Calculations on Rb3KAu3Br (R-3m) with DFT (r2SCAN) yield a total magnetic moment per atom of 0.00 μB per atom.

With r²SCAN+U+rVV10, we obtain for V₂O₅ (vanadium(V) oxide) (Cmm2) an average volume per atom of 12.2 Å3/atom. Experiment gives V2O5 (Pmmn) a volume of 12.80 Å³/atom (292 K, diffraction).

Calculations on a (201)-oriented HfTaCo surface (P4/mbm) (no spin) with DFT (r2SCAN) yield a work function of 3.97 eV.

With DFT (r2SCAN), we obtain for Cd₃(AsO₄)₂ (cadmium arsenate) (P2₁/c) a formation energy per atom of -1.43 eV/atom. Experiment gives Cd3(AsO4)2 (phase not stated) a formation enthalpy of -1934.3 kJ/mol (298.15 K).

With r²SCAN+U, we obtain for Mn2O3 (R-3) an average volume per atom of 10.3 Å3/atom. Experimentally, Mn2O3 (Ia-3) has a volume of 10.45 Å³/atom (diffraction).

Calculations on NaCoPtO₄ (Pmmn) with hybrid DFT (HSE06) yield a calculated smallest valence-to-conduction band separation at the same k-point of 3.53 eV.

Calculations on a (001)-oriented Pd₃Pb₂S₂ surface (Pmmn) with DFT (r2SCAN) yield a surface energy σ of 0.37 J m-2.

With strained cells' stresses (r²SCAN+rVV10), we obtain for Cu2TiSe3 (C222) (temperature: 600, bands: hse06, carriers: holes, doping: 19) an input longitudinal modulus for the AMSET calculation of 52 GPa.

With DFT (r2SCAN), we obtain for TiFe3 (Fm-3m) a density of 7.19 g/cm3, an energy above the lowest-energy combination of other phases of 47 meV/atom, a cohesive energy of 4.79 eV/atom and a DOS at E_F of 0.66 per eV per atom.

Calculations on a (021)-oriented Li₂In₃Ge₃ surface (Imm2) with DFT (r2SCAN) yield a surface energy σ of 0.70 J m-2.

With r²SCANh, we obtain for MgWO₄ (magnesium tungstate) (C2/m) a static ε_r of 8.3. Experimentally, MgWO4 (P2/c) has a static permittivity of 18 (298 K, eps11 component, 5-500 kHz).

Calculations on Ba₃Bi₃TaO₁₂ (R-3m) with DFT (r2SCAN) yield a formation energy per atom of -2.13 eV/atom.